Calculated properties

Hf2PdCu2 (P4/mbm, No. 127), (101) slab, 12.3 Å thick film; HISS; calculated E_g: 0.00 eV
titania (TiO2) (P63/mmc, No. 194); LAK; calculated E_g: 4.03 eV [lab value: TiO2 (anatase, I41/amd): band gap = 3.2 eV (bulk value)]
HfTiVSe6 (Cm, No. 8); rVV10; calculated E_g: 0.00 eV
Al2BP3, slab cut parallel to the (100) plane, thickness ≈ 7 Å, indices referred to the ordered cell, N substituted for the outermost P; HISS; calculated E_g: 1.59 eV
Sr2CaMgCl8 (Immm, No. 71); PBEsol; calculated E_g: 4.66 eV
ScAuSnS2Se (Cmcm, No. 63), (010) slab, 7.0 Å thick film; r²SCAN+SOC; calculated E_g: 1.78 eV
Be6CdHgS8 (F-43m, No. 216); MVS; calculated E_g: 3.77 eV
cadmium(II) chloride (CdCl2) (R-3m, No. 166), 2D form, thickness of 2 layers; HSE06@PBE; calculated E_g: 5.09 eV [lab value: bulk CdCl2 (R-3m): band gap = 6.4 eV (single crystal, near-normal-incidence reflectance)]
SrLa2SnO6 (P21/c, No. 14), (001) slab, 6.0 Å thick film; N12-SX; calculated E_g: 3.87 eV
LaYCrN4 (P21/m); HSE06; calculated E_g: 2.34 eV
tungsten telluride (WTe2) (P-6m2, No. 187), 2D form, thickness of 3 layers; HSE06; calculated E_g: 1.39 eV [lab value: WTe2 (6-layer polytype, Pmn21): band gap = 0.03 eV (film, doped, 2 layers, 10 K, ARPES)]
Ti2VCN2 (I4/mmm), (110) surface, 8.3 Å film; TM; calculated E_g: 0.00 eV
Pt2Au, slab cut parallel to the (0001) plane, thickness ≈ 14 Å, indexed as {111} in the underlying cubic cell, Ni substituted for the outermost Pt; HSE06; calculated E_g: 0.00 eV
InSiS3 (P-31m, No. 162), 2D form, thickness of 2 layers; HSE06+D3; calculated E_g: 2.67 eV
HfZr2ZnO (Cmc21); HSE06; calculated E_g: 0.00 eV
TiAuAl (F-43m); r2SCAN; calculated E_g: 0.85 eV
Sc2AuGa3 (P3m1, No. 156), (11-20) slab, 8.6 Å thick film; HSE06; calculated E_g: 0.00 eV
W3Se2S3Te (Cm, No. 8); rev-vdW-DF2; calculated E_g: 0.88 eV
TiPtSe4 (C2/m), sheet, 1 layer; optB88-vdW; calculated E_g: 0.57 eV
W3Mo2 (R-3m), (0001) surface, 9.1 Å film; r2SCAN; calculated E_g: 0.00 eV
ZrTa8Nb2, slab cut parallel to the (001) plane, thickness ≈ 7 Å, indices referred to the ordered cell, Hf substituted for the outermost Ta; HISS; calculated E_g: 0.00 eV
Al2BPAs2 (P3m1, No. 156); HISS+SOC; calculated E_g: 1.35 eV
Zn5SeTe4 (Cm, No. 8), (010) slab, 8.5 Å thick film; HSE06; calculated E_g: 2.75 eV
CuGe2P3 (Imm2, No. 44), (100) slab, 7.6 Å thick film; PBEsol; calculated E_g: 0.00 eV [lab value: bulk CuGe2P3 (phase not stated): band gap = 0.9 eV (298 K)]